DFT results

DD-RSH-CAM gives antifluorite Na₂O a calculated band gap of 5.77 eV.
r2SCAN+rVV10 predicts that TlF₃ in R3̄c, No. 167 has a calculated band gap of 2.40 eV.
Experiment gives Gd2CCl2 (P-3m1) a band gap of 0.39 eV (layered trigonal MXene-type, powder, UV-vis-NIR diffuse reflectance). r2SCAN+rVV10 gives 1T-Gd2CCl2 in P-3m1 a calculated band gap of 1.00 eV.
r2SCAN+rVV10 gives AgGa₂Cl₈ in C2/m, No. 12 a calculated band gap of 0.69 eV.
DFT-HSE06 predicts that K₂CuNiF₆ in I4/mmm, No. 139 has a calculated band gap of 3.15 eV.
DFT-r2SCAN gives TaBeB in P6₃/mmc, No. 194 a calculated band gap of 0.00 eV.
DFT-PBE gives CaCo2B2 in I4/mmm a calculated band gap of 0.00 eV.
DFT-HSE06 predicts that Th₂Ni₃P₄ in P4̄m2, No. 115 has a calculated band gap of 0.00 eV.
DFT-PBE predicts that LuTiO₃Cl in C2/m, No. 12 has a calculated band gap of 3.15 eV.
DFT-HSE06 predicts that RbNaCu₂O₄ in Pmmn, No. 59 has a calculated band gap of 2.77 eV.
DFT-r2SCAN predicts that Sr2ClF3 in P-3m1 has a calculated band gap of 6.74 eV.
DFT-HSE06 gives Tl₂PtF₆ in Fm3̄m, No. 225 a calculated band gap of 4.08 eV.
DFT-HSE06 predicts that LaBiO₂Te in Cmcm, No. 63 has a calculated band gap of 1.62 eV.
DFT-HSE06 gives DyBO₃ in Ama2, No. 40 (remark: 4f levels left out) a calculated band gap of 6.38 eV.
DFT-HSE06 predicts that CaMg₂P₂ in P3̄m1, No. 164 has a calculated band gap of 2.09 eV.
r2SCAN+U predicts that CoFeVO₄ in Pm, No. 6 has a calculated band gap of 0.95 eV.